CdGeO3 (space group R-3c, no. 167); DFT-r2SCAN; mh* (harmonic average over directions) 1.916 m₀
AlGa5N4P2 (space group R3, no. 146); DFT-HSE06 (remark: doubtful: it includes the strain energy of another functional's geometry); enthalpy of formation -0.44 eV per atom
α-As, biaxial ε∥ = -1.2%, (0001) plane; rev-vdW-DF2; volume per atom 21.8 Å3/atom; vs measured: unstrained As (R-3m): volume = 21.30 Å³/atom (4 K, diffraction)
vacancy-ordered double perovskite Br6PdRb2; BEEF-vdW; volume per atom 35.2 Å3/atom; vs measured: volume = 27.94 Å³/atom (diffraction)
V3MnGa2C2 (space group P3m1); DFT-r2SCAN; a-axis length 2.922 angstrom; cell parameter along the c axis 12.72 angstrom; D_calc 6.555 g/cm^3; ⟨dNN⟩ 2.177 angstrom
HfSe2 (space group P4_2/nmc, no. 137); HISS; theoretical VBM–CBM gap 1.07 eV; vs measured: HfSe2 (1T): band gap = 1.1 eV (indirect)
Fe2O4Zn (space group Imma, no. 74); DFT-PBEsol; magnetization M 0.01 μ_B/atom
FeMo6Nb8Ni (space group Fmmm, no. 69), P = 9 GPa; DFT-PBEsol; volume per atom 15.2 Å3/atom